Computed values

- SrPbHf2O6 (I-42m): MACE-MPA-0 (machine-learned potential) V/N 14.1 Å³ per atom
- CsCl-type CsAu, at 6 GPa: DFT (PBEsol) V/N 29.1 Å³ per atom; vs experiment: CsAu (Pm-3m) at ambient pressure: volume 38.60 Å³/atom (293 K, diffraction)
- half-Heusler ScAuSn (F-43m), -1.5% uniaxial strain along [001]: DFT (PBE) V/N 22.9 Å³ per atom; vs experiment: unstrained ScAuSn (F-43m): volume 22.04 Å³/atom (diffraction)
- Ti2S3Te (P3m1, no. 156), -2% biaxial strain in the (0001) plane: PBE+D3(BJ) V/N 19.3 Å³ per atom
- NbSbBr (P-6m2): rev-vdW-DF2 V/N 23.5 Å³ per atom
- CoNi5Al6 intermetallic (P2/m, no. 10), -0.8% biaxial strain in the (001) plane: MACE-MPA-0 (machine-learned potential) V/N 11.9 Å³ per atom
- YTaAg3Ga3 intermetallic (P-4m2, no. 115), +0.5% biaxial strain in the (110) plane: PET-OMAD-S (machine-learned potential) V/N 17.9 Å³ per atom
- BiSbSeTe2 (Cm, no. 8), -2% biaxial strain in the (001) plane: PBE+D3(BJ) V/N 30.1 Å³ per atom
- hafnium zirconium oxide (HfZr3O8) (C222, no. 21): MACE-MPA-0 (machine-learned potential) V/N 14.8 Å³ per atom
- TiPt3Si3Ge (Pm): DFT (PBE) V/N 16.0 Å³ per atom
- HfSiO4 (P-4m2), at 5 GPa: MACE-MPA-0 (machine-learned potential) V/N 10.0 Å³ per atom; vs experiment: HfSiO4 (I41/amd) at ambient pressure: volume 10.73 Å³/atom (diffraction)
- TaVO5 (I4mm), at 4 GPa: PET-OMat-S (machine-learned potential) V/N 17.1 Å³ per atom; vs experiment: TaVO5 (Pnma) at ambient pressure: volume 16.19 Å³/atom (diffraction)